First-principles data

MgCu2GeTe4 [I-42m], Cd substituting for Cu, 1 in 8 by HSE06 (remark: doubtful) => computed widest gap near the Fermi level 0.817 eV
FrTe [Pbam] by sX-LDA => computed widest gap near the Fermi level 1.323 eV, computed gap between filled and empty levels 1.323 eV
Ca3WO6 [R-3], Ta substitutional on W (site 1 of 2), 1 of 4 replaced by HSE06 => computed widest gap near the Fermi level 4.571 eV, computed gap between filled and empty levels 0.397 eV, net spin moment of the cell 1 μB, largest spin moment on one atom 0.145 μB; vs lab value: undoped Ca3WO6 (P21/c): band gap 3.6 eV (powder, diffuse reflectance)
RbCl3 [R-3m], Br substitutional on Cl (4-fold site), 1 of 24 replaced by HSE06 => computed widest gap near the Fermi level 3.922 eV, computed gap between filled and empty levels 3.922 eV
Cu3VS3Se [R3m], Sb substitutional on S, 1 of 12 replaced by r²SCAN => computed widest gap near the Fermi level 0.820 eV, computed gap between filled and empty levels 0.000 eV
ScZn2SbO6 [R3], neutral Sc-site vacancy, supercell size: 40 atoms by HSE06 => computed widest gap near the Fermi level 3.095 eV, computed gap between filled and empty levels 0.362 eV, net spin moment of the cell 3 μB, largest spin moment on one atom 0.453 μB
BaGaTaO5 [C2/c] by HSE06 => computed widest gap near the Fermi level 5.052 eV, computed gap between filled and empty levels 5.052 eV
Sc2S3 [Fddd], Bi substituting for S (site 1 of 2), 1 in 24 by DD-r²SCANH => computed widest gap near the Fermi level 0.441 eV, computed gap between filled and empty levels 0.000 eV, net spin moment of the cell 1 μB, largest spin moment on one atom 0.325 μB; vs lab value: undoped Sc2S3 (Fddd): band gap 2.8 eV
ordered In0.25Al0.75P0.5As0.5 [P3m1], Te substitutional on P (next to 1 Al and 3 In), 1 of 18 replaced by HSE06 (remark: doubtful: the cells may be in different spin or electronic states, so their differences needn't come from the stated change) => computed widest gap near the Fermi level 2.211 eV
MgIn2Se4 [I-4], I substitutional on Se, 1 of 20 replaced by MS1 => computed widest gap near the Fermi level 1.760 eV, computed gap between filled and empty levels 0.000 eV
NaUO3 [Pnma], N substituting for O (4-fold site), 1 in 24 by HSE06 (remark: doubtful) => computed widest gap near the Fermi level 1.676 eV
MgCu2SiSe4 [Pmn21], Mn substituting for Cu, 1 in 8 by HSE06 => computed widest gap near the Fermi level 1.485 eV, computed gap between filled and empty levels 0.188 eV, net spin moment of the cell 4 μB, largest spin moment on one atom 4.349 μB
Rb3NaW2O8 [P-3m1], Se substituting for O (2-fold site), 1 in 24 by HSE06 => computed widest gap near the Fermi level 4.881 eV, computed gap between filled and empty levels 4.881 eV
CaMg3O4 [Cmmm], Bi substitutional on Ca, 1 of 6 replaced by DD-RSH-CAM => computed widest gap near the Fermi level 3.106 eV, computed gap between filled and empty levels 2.836 eV, net spin moment of the cell 1 μB, largest spin moment on one atom 0.182 μB
KSbO3 [Fd-3m], As substituting for Sb, 1 in 8 by r²SCANh => computed widest gap near the Fermi level 2.537 eV, computed gap between filled and empty levels 2.537 eV
Na2UTe2O10 [C2/m] by HSE06 => computed widest gap near the Fermi level 3.823 eV, computed gap between filled and empty levels 3.823 eV